Within MACE-MPA-0 (machine-learned potential), TiTa₈AlC₆ (P-6m2, No. 187) (+2.4% biaxial strain in the (0001) plane) is found to have a volume of 13 Å³ per atom.
MgSc₂S₄ (Fd-3m, No. 227) (started as Fd-3m) was studied in HSE06, where its calculated smallest direct gap equals 2.622 eV. As measured, MgSc2S4 (Fd-3m) has a band gap of 3.0 eV (powder, 300 K, optical).
Nb2VN3 (C2/m) was studied in LAK, where its density of states within about 0.4 eV of the Fermi level equals 0.240 states/eV per atom.
Cd₂InGa₃O₈ (R-3m, No. 166) (+2.4% biaxial strain in the (0001) plane) was studied in PBE, where its calculated smallest direct gap equals 1.439 eV.